- 2H-silver gallium oxide: PBEsol average volume per atom 11.9 Å³ per atom; vs measured: AgGaO2 (Pna21): volume 13.59 Å³/atom (293 K, diffraction)
- Ca2Rh2SiGeN2 (space group P4mm), (1,1) superlattice: PET-OMat-S (machine-learned potential) average volume per atom 16.4 Å³ per atom
- Cu3AsSe2S2 (space group P-42m), (2,2) superlattice: PBEsol average volume per atom 19.6 Å³ per atom
- Hf2CoNi (space group Amm2): OFR2 (remark: doubtful: it includes the strain energy of another functional's geometry) ΔH_f -0.47 eV atom⁻¹
- Ta3Te (space group Pm-3n): HSEsol average volume per atom 17.8 Å³ per atom
- A-type yttria: HSE06 elastic stiffness constant C44 87.22 GPa, VRH Poisson's ratio 0.352, longitudinal sound velocity v_l (polycrystalline) 6.249 km s⁻¹, transverse acoustic velocity v_T in polycrystalline form 2.984 km s⁻¹, Debye temperature from elastic constants 420.4 K; vs measured: Y2O3 (Ia-3): longitudinal speed of sound 6.876 km/s (polycrystal, 99.99% dense, ultrasonic pulse-echo), transverse speed of sound 3.67 km/s (polycrystal, 99.99% dense, ultrasonic pulse-echo); Y2O3 (cubic, Ia-3): Poisson's ratio 0.3 (293 to 1273 K), Debye temperature 465 K (single crystal)
- cubic calcium metasilicate perovskite: MACE-MPA-0 (machine-learned potential) ΔH_f -2.94 eV atom⁻¹; vs measured: CaSiO3 (P-1): formation enthalpy -1635 kJ/mol (298 K, Kubaschewski's thermochemical tables)
- NaCuMnSe2 (space group P3m1): r2SCAN ΔH_f -0.85 eV atom⁻¹
- BaNi2Ga (space group R-3m): SevenNet-0 (machine-learned potential) ΔH_f -0.33 eV atom⁻¹
- LaYAl2O6 (space group P4/mmm), (1,1) superlattice: TASK threshold energy for strong absorption (10 per micrometer) 5.867 eV, reflectivity R(λ = 589 nm) 10.56 %, index of refraction at 589 nm 1.963, extinction coefficient k at 589 nm 0.000, index of refraction at 193 nm 2.601, extinction coefficient k at 193 nm 0.444
- LaYFe2C4 (space group P1), 2 + 2 superlattice: HSE06 (remark: doubtful: it includes the strain energy of another functional's geometry) ΔH_f -0.09 eV atom⁻¹
- Zr2GaC (space group R3m): PBEsol ΔH_f -0.78 eV atom⁻¹